With N12-SX, we obtain for PbGaPt₂Ca (space group P4/nmm) a calculated band gap of 0.00 eV.

With PET-OMAD-S (machine-learned potential), we obtain for WHf₃N₆ (space group Cmc2₁) a formation energy of -1.37 eV/atom.

With HSE, we obtain for Zn₂CdSeTe₂ (space group P3m1) a calculated smallest direct gap of 1.025 eV.

Calculations on He (helium) (space group P6₃/mmc) (under 1.5 GPa) with rVV10 yield a shear modulus (Hill average) of 3.40 GPa, a Young's modulus (Hill average) of 9.00 GPa, an elastic constant C11 of 13.54 GPa, an elastic constant C12 of 7.01 GPa and an elastic constant C13 of 5.04 GPa.

With HSE, we obtain for cubic silicon nitride (biaxially strained by -1.5% in the (111) plane) an onset of strong absorption (10 per μm) of 7.487 eV, a reflectance at 589 nm of 12.91 %, a refractive index at 589 nm of 2.122, an extinction coefficient at 589 nm of 0.000, a refractive index at 193 nm of 2.450 and an extinction coefficient at 193 nm of 0.026. In experiments on unstrained Si3N4 (amorphous), the refractive index is 2.02 (at 633 nm).

Calculations on TiGe (space group P-6m2) (lattice fixed to that of SnGe) with GGA-PBEsol yield a calculated band gap of 0.00 eV.

Calculations on Cd₂PbSeTe₂ (space group P3m1) with HSE yield a volume of 36.7 Å³/atom.

With r2SCAN+D3(BJ), we obtain for HfPt2Se4Te2 (space group Cm) (-1% biaxial strain in the (001) plane) a lattice constant a of 18.90 Å, a lattice constant b of 3.766 Å, a lattice constant c of 6.116 Å, a density of 8.696 g/cm³, a mean distance to the nearest neighbour of 2.574 Å and a shortest distance from Te to its first shell of neighbours of 2.620 Å.

Calculations on Cs₂U₂O₇ (cesium diuranate) (space group C2/m) (biaxially strained by +0.75% in the (001) plane) with DFT-LDA yield an energy relative to the unstrained cell of 1.380 meV/atom and a mean in-plane stress, positive in tension of 1.559 GPa.

With LAK, we obtain for WV₂N₃ (space group P3) (biaxially strained by +2% in the (0001) plane, cell otherwise fixed) a density of states within about 0.4 eV of the Fermi level of 0.637 states/eV per atom.

Calculations on W₃MoS₇Te (space group P3m1) with SCAN+rVV10 yield a volume of 18.8 Å³/atom.

With DFT-LDA, we obtain for YGe₂ (space group I4₁/amd) (biaxially strained by +2% in the (001) plane) a density of states within about 0.2 eV of the Fermi level of 0.314 states/eV per atom, an energy relative to the unstrained cell of 7.820 meV/atom and a mean in-plane stress, positive in tension of 2.986 GPa.

Calculations on AlHf₂Si₂ (space group Immm) with PET-OMat-S (machine-learned potential) yield a formation energy of -0.64 eV/atom.

With HSE, we obtain for CrWB8 (space group Pmn21) (at 12 GPa) a density of states within about 0.4 eV of the Fermi level of 0.069 states/eV per atom.

Calculations on TiWS3Se (space group R3m) with r2SCAN+rVV10 yield a formation energy of -1.11 eV/atom.

Calculations on ZrSiS₄ (space group I4₁/amd) with WC yield a calculated band gap of 1.39 eV.

Calculations on MnInMgCl₆ (space group P312) with MACE-MPA-0 (machine-learned potential) (remark: without LO-TO splitting) yield a highest zone-center phonon of 236 cm-1.

With rMS-RPBEl, we obtain for Pt₄NbSe₈Te₂ (space group P3m1) a density of states within about 0.4 eV of the Fermi level of 0.312 states/eV per atom.

With r²SCAN, we obtain for GaInLu₄N₂ (space group P-6m2) (lattice fixed to that of Y₄InGaN₂) a mean distance to the nearest neighbour of 2.615 Å and a mean distance from the Lu site to its 3 nearest neighbours of 2.423 Å.

With r²SCAN, we obtain for CaRuO4 (space group I41/amd) (-1% biaxial strain in the (001) plane) a volume of 14.6 Å³/atom.

With GGA-PBEsol, we obtain for Ga₃InP₃Sb (space group P3m1) a bulk modulus of 67 GPa.

Calculations on SiO₂ (silica) (space group Ia-3d) (biaxially strained by +0.75% in the (111) plane) with GGA-PBEsol yield a volume of 17.5 Å³/atom. Experiment gives unstrained SiO2 (P3221) a volume of 12.55 Å³/atom (diffraction).

Calculations on PtIrSr₂O₆ (space group P-3m1) with DFT-LDA yield a density of states within about 0.2 eV of the Fermi level of 0.691 states/eV per atom.

With rev-vdW-DF2, we obtain for PtTi₂S₆ (space group P-3m1) a bulk modulus of 43 GPa.

With PET-OMat-S (machine-learned potential), we obtain for GaFe₅ (space group P-3m1) a shear modulus (Hill average) of 56.10 GPa, a Young's modulus (Hill average) of 147.4 GPa, an elastic constant C11 of 255.8 GPa, an elastic constant C12 of 91.63 GPa, an elastic constant C13 of 51.34 GPa and an elastic constant C33 of 286.6 GPa.

With r²SCAN, we obtain for CrTa₂ (space group I4/mmm) (under uniaxial strain of +0.5% in the [110] direction) a volume of 15.8 Å³/atom.

Calculations on C₁₄H₈Se₂ (space group Pbca) with DFT-LDA yield a calculated smallest direct gap of 2.626 eV.

Calculations on AlMo₇ (space group Fm-3m) with GGA-PBEsol (remark: doubtful) yield a density of states within about 0.2 eV of the Fermi level of 1.026 states/eV per atom.

Calculations on RuCo₄Pd₃ (space group Cm) with PET-OMat-S (machine-learned potential) yield a volume of 13.1 Å³/atom.

With HSE, we obtain for Sn₃Br₈ (space group P2₁/c) a calculated smallest direct gap of 1.863 eV.

Calculations on Cu₆Sc₂Ge (space group C2/m) (under 9 GPa) with GGA-PBEsol yield a density of states within about 0.2 eV of the Fermi level of 0.512 states/eV per atom.

Calculations on Cd2In2O5 (space group R3m) with HSE yield a lattice constant a of 3.543 Å, a lattice constant c of 36.61 Å, a density of 6.689 g/cm³ and a mean distance to the nearest neighbour of 2.160 Å.